DFT results

MS2 predicts that a silver substitutional on lithium (site 1 of 2) in hexagonal Li6CuAl in P-6m2 (16.7% Ag doping) has a density of states within about 0.4 eV of the Fermi level of 0.335 states/eV per atom.

PBE+D3(BJ) predicts that a sheet of Ag4BrClI2 in I4mm (2 layers) has a theoretical smallest direct gap of 1.360 eV.

DFT (PBEsol) predicts that orthorhombic GaAlAsBi in I212121 (biaxially strained by +2% in the (001) plane (tetragonal {001})) has a lattice constant a of 6.132 Å, a lattice constant b of 6.136 Å and a lattice constant c of 11.66 Å.

DFT (PBE) predicts that a trigonal Ti4Al2CN(10-10) slab in P-3m1 (film 7.9 angstroms in thickness) has a work function of 3.90 eV.

DFT-LDA gives a β-PtAl(110) slab (film 10.9 angstroms in thickness) a theoretical band gap of 0.00 eV. Experiment gives bulk PtAl (cubic chiral B20 (FeSi type), P213) a band gap of 0 eV (metallic, no gap).

DFT (PBE) predicts that the (010) surface of VMoGe4 in P21/m (3.4 Å film) has a surface energy of 1.50 J/m².

DFT (PBE) gives an oxygen substitutional on nitrogen (site 1 of 4) in monoclinic ordered Ge1.5Si1.5N4 in C2 (12.5% O doping) a lattice constant a of 9.516 Å, a lattice constant b of 6.628 Å, a lattice constant c of 6.829 Å, a mean distance from the doped site to its 3 nearest neighbours of 1.930 Å and a change in volume per atom of 3.324 %.

revPBE gives an antimony substitutional on molybdenum (site 1 of 2) in orthorhombic NbWMo2S8 in Pmm2 (1/4 substitution) a density of states within about 0.4 eV of the Fermi level of 0.205 states/eV per atom.

r2SCAN+D3(BJ) gives In3GaSe2S2 in P3m1 a theoretical widest gap near the Fermi level of 0.985 eV and a theoretical gap between filled and empty levels of 0.985 eV.

DFT-LDA gives a (110) film of InSb (indium(III) antimonide) (approximately 9 Å thick) an ionization potential of 4.74 eV.

DFT (PBEsol) gives an orthorhombic Ge2SiC(100) slab in Pmn21 (film 6.2 angstroms in thickness) a work function of 4.44 eV.

DFT (PBEsol) gives a neutral Se vacancy (site 2 of 4) in Pb2SnSe3 in P2/m (24-atom cell) a mean outward shift of the defect site's first shell of neighbours of -0.099 Å and a largest shift of a host atom of 0.244 Å.

r2SCAN+rVV10 predicts that a nitrogen substitutional on sulfur in orthorhombic Ca3GeS in Pnma (12.5% N doping) (remark: doubtful: the moment doesn't fit the electron count, so bands are partly filled on this k-mesh) has a net spin moment of the cell of 0.736 μB and a largest spin moment on one atom of 0.054 μB.

DFT (PBEsol) gives a wurtzite cadmium(II) oxide(11-20) slab (film 5.5 angstroms in thickness) a mean distance to the nearest neighbour of 2.125 Å, a distance between the film's outermost nuclei of 3.679 Å and a shortest distance between two atoms of 2.097 Å.

PBEsol+D3 gives a rhombohedral Ga2Al3AsSb4(11-20) slab in R3m (film 4.3 angstroms in thickness) an ionization potential of 4.99 eV.

rev-vdW-DF2 predicts that the neutral tellurium vacancy in hexagonal TiMoSe2Te2 in P-6m2 (pure-element reservoirs, 24-atom supercell) has a defect formation energy of 1.40 eV.

DFT (PBE) gives the neutral gallium vacancy in cubic MgCdGa4O8 in F-43m (28-site supercell) (remark: doubtful) a net spin moment of the cell of 2.999 μB.

DFT (PBEsol) gives the (001) surface of MgCuAl2 in Cmcm (7.1 Å film) a density of states within about 0.2 eV of the Fermi level of 0.507 states/eV per atom.

DFT-LDA predicts that the (0001) surface of K3Sb in P63/mmc (10.7 Å film) has an electron affinity of 2.05 eV. Experimentally, K3Sb (hexagonal, P63/mmc) has an electron affinity of 1.6 eV (n-type).

DFT (PBE) gives hexagonal TiCoGe in P-62m an energy of formation of -0.59 eV per atom.

DFT (PBE) predicts that a neutral H interstitial in rutile TiO2 in P42/mnm (24-atom cell, Ti-rich) (remark: doubtful: it includes the strain energy of another functional's geometry) has a defect formation energy of 0.44 eV.

DFT (PBE) predicts that fluorite-type lead difluoride has a theoretical smallest direct gap of 4.563 eV. As measured, it has a band gap of 5.0 eV (CaF2 type, approximate).

DFT (PBE) gives a trigonal Sb3In2(10-11) slab in P-3m1 (film 14.3 angstroms in thickness) a surface energy of 0.21 J/m².

DFT-LDA gives a sheet of rhombohedral YCl (yttrium monochloride) in R-3m (1L) a cleavage energy of 0.19 J/m².

PET-OMat-S+D3(BJ) (machine-learned potential) gives a bismuth substitutional on tellurium in rhombohedral Sb2Se2Te in R-3m (1/7 substitution) a substitution energy of 1.14 eV.

r2SCAN+rVV10 predicts that orthorhombic PbSn3O8 in Cmmm has a theoretical band gap of 0.92 eV.

DFT (PBE) gives monoclinic YSc4N5 in C2/m a volume of 12.2 Å³ per atom.

HSE06 hybrid DFT predicts that monoclinic Zr4PtPd3Si4 in Pm has a theoretical band gap of 0.00 eV.

HSE06+D3(BJ) predicts that a hexagonal ordered Sr0.5Ca0.5O(11-20) slab in P-6m2 (film 8.5 angstroms in thickness) has a theoretical band gap of 1.90 eV.

DFT (PBEsol) predicts that the neutral nitrogen vacancy (next to 6 Zr) in rhombohedral ordered Zr0.5Ti0.5N in R-3m (32-site supercell) has a density of states within about 0.4 eV of the Fermi level of 0.372 states/eV per atom.

DFT (PBE) gives a (0001) film of MgSnO3 (about 10 Å thick, with Ca for the outermost Mg) a mean distance to the nearest neighbour of 2.059 Å, a height between the outermost atoms of 8.678 Å and a distance from a replaced site to the nearest atom of the rest of the film of 2.144 Å.

HSE06@PBE predicts that rhombohedral AlF3 (aluminum trifluoride) in R-3m has a theoretical band gap of 9.97 eV. As measured, AlF3 (R-3c) has a band gap of 11.0 eV (approximate value).